DFT results

Calculations on rutile tin dioxide with GW (G0W0@PBE) yield a computed band gap of 1.97 eV. As measured, SnO2 (P42/mnm) has a band gap of 3.5 eV (n-type electrode). With PET-MAD-S 1.6 (machine-learned potential), we obtain for Nb5N6 (P63/mcm) (-1% biaxial strain in the (10-10) plane) an atomic volume of 11.0 Å3/atom. When unstrained Nb5N6 (P63/mcm) is measured, the volume is 11.02 Å³/atom (diffraction). With LDA, we obtain for a sheet of InTe (on the lattice of InSe) (remark: without LO-TO splitting) a top zone-centre optical mode of 231 cm-1. Calculations on TiPt2Se6 (P-3m1) (+1.2% biaxial strain in the (0001) plane) with PBE+D3(BJ) yield an a of 3.731 Å, a c-axis length of 15.46 Å, a ρ_calc of 8.121 g/cm3, a ⟨d_NN⟩ of 2.543 Å, a minimum distance from Ti to its nearest neighbors of 2.600 Å and a maximum distance from Ti to its first-shell neighbors of 2.600 Å.